Computed values

tetragonal CdY2Ge2 (space group No. 127) was studied in r2SCAN, where its crystallographic density Dx equals 6.46 g/cc, its energy above the lowest-energy combination of other phases equals -37 meV atom⁻¹, its energy of cohesion equals 4.23 eV atom⁻¹ and its total DOS at the Fermi energy equals 0.28 per eV per atom.
rhombohedral Tl2HgTe (space group No. 166) was studied in r2SCAN+rVV10, where its crystallographic density Dx equals 9.53 g/cc, its energy above the lowest-energy combination of other phases equals 23 meV atom⁻¹ and its energy of cohesion equals 2.22 eV atom⁻¹.
The (041) surface of orthorhombic VYB4 (space group No. 55) was studied in r2SCAN, where its workfunction equals 3.90 eV.
Within HSE06, As2Te2S (space group R-3m) is found to have a computed lowest direct bandgap of 1.07 eV and a computed band-gap energy (incl. SOC) of 0.82 eV.
Within r2SCAN+rVV10, monoclinic CuPdSr2 (space group No. 11) is found to have a formation enthalpy of -0.33 eV atom⁻¹.
rhombohedral Sc3NaSe4 (space group No. 166) was studied in r2SCAN+rVV10, where its formation enthalpy equals -1.84 eV atom⁻¹.
pseudowollastonite-type strontium metasilicate (pH: 7) was studied in a Pourbaix diagram (r2SCAN, with tabulated energies of ions and oxides), where its aqueous decomposition free energy ΔG_pbx at 1.23 V and pH 7 equals 0.16 eV atom⁻¹, its fraction of atoms, not counting oxygen and hydrogen, that pass into solution or the gas phase at pH 7 and a potential of 1.23 V equals 100 % and its volume ratio of oxygen-containing solid products to the parent phase at pH 7 and 1.23 V equals 0.0.
inverse trirutile Cr2WO6 (space group P42/mnm) was studied in r2SCAN+U, where its total magnetic moment per atom equals 0.00 Bohr magnetons per atom.
orthorhombic NaKS3 (space group No. 36) was studied in r2SCAN+rVV10, where its shear modulus μ equals 11 GPa and its E-modulus equals 28 GPa.
tetragonal CuPtZr4 (space group No. 97) was studied in r2SCAN, where its crystallographic density Dx equals 8.79 g/cc, its energy above the lowest-energy combination of other phases equals -2 meV atom⁻¹, its energy of cohesion equals 5.87 eV atom⁻¹ and its total DOS at the Fermi energy equals 0.92 per eV per atom.
tetragonal SnZn2GeAs4 (space group No. 82) was studied in HSE06, where its computed lowest direct bandgap equals 0.88 eV and its computed band-gap energy (incl. SOC) equals 0.76 eV.
Within r2SCAN, for its lowest face, hexagonal Ni2ZrGdAs2 (space group No. 194) is found to have a surface energy γ of 1.45 J/m² and a work function Φ of 3.88 eV.